Calculated properties

crystal, space group, system, experiment, functional, remark, result
Nb₂SnS, Imm2, "(010) surface plane, 5.3-Å-thick slab", -, GGA-PBEsol, -, nearest-neighbor distance averaged over all atoms 2.567 angstrom; slab thickness between the outermost nuclei 4.984 angstrom; shortest interatomic distance 2.366 angstrom
L10 MnGa, P4/mmm, "(110) surface, 15.1 Å film", -, GGA-PBEsol, -, electron work function 4.62 eV
Ba₂SrHf₃O₉, Cmmm, "Cl_O center (site 4 of 4), on 1 of 18 sublattice sites", -, optB88-vdW, doubtful: it includes the strain energy of another functional's geometry, substitution energy E_sub 5.02 eV
Hf₃ZrN₄, Cm, "Cᵢ[0] center, 40-atom supercell, elemental reference states", -, PET-OMat-S (machine-learned potential), -, defect formation energy 4.21 eV
K2Sb2Al2O7, P-3m1, "Sn substituting for Sb, 1 in 4", -, GGA-PBEsol, -, total magnetic moment per cell 1 μB; highest spin magnetic moment among all atomic sites 0.280 μB
BaSr₃Sn₄O₁₂, Pmm2, -, -, rigid-ion Morse (force field), -, mean atomic volume 13.6 Å3/atom
HfZr₇C₆N₂, C2/m, -, -, PET-OMat-S (machine-learned potential), -, bulk modulus B 222 GPa
MgAlB₄, Immm, "V_B[0] center, 24-atom supercell, elemental reference states", -, revTPSS, doubtful: it includes the strain energy of another functional's geometry, defect formation energy 2.50 eV
zinc-blende AlAs, F-43m, "(110) surface plane, 14.1-Å-thick slab", -, PET-OMAD-S (machine-learned potential), -, surface energy σ 0.79 J m-2
LiNbO3-type LiTaO₃, -, "(11-20) surface plane, 7.7-Å-thick slab", -, PBE0@PBE, -, ionization potential (IP) 8.58 eV
CeFeCoP₂, I-4m2, "(100) surface plane, 7.5-Å-thick slab", -, GGA-PBEsol, doubtful, computed bandgap energy 0.00 eV
low-temperature Na₂Ti₃Cl₈, -, -, "a = 6.991, c = 20.311 Å (diffraction)", r²SCAN, -, lattice parameter a 6.891 angstrom; c-axis lattice parameter 20.31 angstrom
InGaAl₂O₆, Cm, "V_O[0] center (next to 1 Al and 2 Ga), simulation box of 30 atoms", -, GGA-PBEsol, -, average nearest-neighbor outward relaxation at the defect site -0.085 angstrom; largest displacement of a host atom 0.247 angstrom
Sn₅C₄Ge, Cm, "V_C[0] center (site 1 of 4), 30-atom supercell, elemental reference states", -, rVV10, doubtful: a reported test of magnetic order or of stability may not show what is said of it, defect formation energy -2.58 eV
AuAg4In3, P-6m2, "Mg substituting for In (next to 12 In), 1 in 12", -, GGA-PBEsol, doubtful, average DOS within approximately ±0.4 eV of the Fermi level 0.300 states/eV per atom
Ru₂IrNi₂Al₅, P4mm, "(110) surface plane, 8.4-Å-thick slab", -, GGA-PBEsol, -, surface energy σ 2.20 J m-2